DFT results

Within rVV10, rhombohedral PdTe (R-3m) is found to have a volume of 24.1 Å3/atom. Experiment gives PdTe (P63/mmc) a volume of 21.17 Å³/atom (diffraction).
cubic NiIr7 (Fm-3m) was studied in GGA-PBEsol, where its volume equals 13.7 Å3/atom.
B1 ZrN (under biaxial strain of -0.8% in the (110) plane) was studied in PET-MAD-S 1.6 (machine-learned potential), where its volume equals 12.0 Å3/atom. Measurements on unstrained ZrN (Fm-3m) find a volume of 11.99 Å³/atom (diffraction).
ZrReSn2S8 (C2/m) was studied in GGA-PBEsol, where its volume equals 22.4 Å3/atom.
orthorhombic Sb2OSe2 (Cmc21) was studied in r²SCAN, where its volume equals 23.9 Å3/atom.
hexagonal KAgTe (P63/mmc) was studied in HSE, where its volume equals 32.6 Å3/atom.
trigonal CsLiTeCl6 (P312) (at 8 gigapascals) was studied in r2SCAN+D4, where its volume equals 24.4 Å3/atom.
Within HISS, Hf4Ni4AlGaSb2 (I-4) is found to have a volume of 17.6 Å3/atom.
monoclinic LiSr2LaSe4 (P2/m) was studied in PET-OMat-S (machine-learned potential), where its volume equals 29.0 Å3/atom.
HP1-SiS2 (at 4 gigapascals) was studied in PET-OMAD-S+D3(BJ) (machine-learned potential), where its volume equals 18.4 Å3/atom. Experimentally, SiS2 (I-42d) at ambient pressure has a volume of 21.34 Å³/atom (diffraction).
NiAs-type IrSb was studied in DFT-LDA, where its volume equals 19.3 Å3/atom.
hexagonal YHfPt4Si2 (P-6m2) was studied in r²SCAN, where its volume equals 17.2 Å3/atom.
monoclinic Hf4ZrTiN4 (P2/m) was studied in GGA-PBEsol, where its volume equals 13.3 Å3/atom.
Within MACE-MPA-0+D3(BJ) (machine-learned potential), trigonal RhPCl2 (P3m1) is found to have a volume of 20.0 Å3/atom.
cubic CoAl2 (Fm-3m) was studied in HSE, where its volume equals 14.6 Å3/atom.
rhombohedral NbMoCN (R3m) was studied in rMS-RPBEl, where its volume equals 10.8 Å3/atom.
Within r²SCAN, trigonal ScAlN2 (P3m1) (under biaxial strain of -1.6% in the (0001) plane) is found to have a volume of 12.2 Å3/atom.
tetragonal HfCoGe (P4/nmm) was studied in r2SCAN+rVV10, where its volume equals 15.0 Å3/atom.
cubic LiZrPtGa (F-43m) was studied in GGA-PBEsol, where its volume equals 15.4 Å3/atom.
Within HISS, rhombohedral Pb3SnS4 (R-3m) is found to have a volume of 25.9 Å3/atom.
Within r²SCAN, hexagonal BaPtGa (P63/mmc) is found to have a volume of 26.8 Å3/atom.
Within r2SCAN+SOC, orthorhombic CaLa2CuAl3Ge2 (Amm2) is found to have a volume of 22.0 Å3/atom.
Within HSE, LaCo2B2 (I4/mmm) (-2% biaxial strain in the (001) plane) is found to have a volume of 12.7 Å3/atom.
orthorhombic Ca2Pd3 (Immm) was studied in r2SCAN+rVV10, where its volume equals 20.6 Å3/atom.